DFT results

When BaSrZrTiO$_{6}$ (space group Pmm2) (-2.4% uniaxial strain parallel to [001]) is calculated with DFT-HSE06, the computed bandgap is 3.8 eV.
When AlInO3 (space group R-3c) is calculated with HSE03, the computed bandgap is 3.3 eV.
Experiment gives MoSSe (P3m1) an optical gap of 1.68 eV (film, 1 layer, photoluminescence). When MoSSe (space group P-6m2) is calculated with B3LYP, the computed bandgap is 1.5 eV.
We ran HSE06@PBE on SnGe3Si2N8 (space group Pm) (+1.6% uniaxial strain along [010]) and found that its computed bandgap is 3.6 eV.
We ran HSE03 on ScAlO$_{3}$ (space group R3c) and found that its computed bandgap is 6.4 eV.
In experiments on ZrSe2 (1T, P-3m1), the band gap is 1.2 eV. When ZrSe2 (space group P21/c) is calculated with GFN1-xTB (tight binding), the computed bandgap is 0.6 eV.
When Pb$_{5}$S$_{4}$Se (space group I4/mmm) (P = 1.5 GPa) is calculated with DFT-r2SCAN, the computed bandgap is 0.5 eV.
We ran HSE06@PBE on Al$_{3}$NO$_{3}$ (space group R$\bar{3}$m) (-1% uniaxial strain parallel to [0001]) and found that its computed bandgap is 5.8 eV.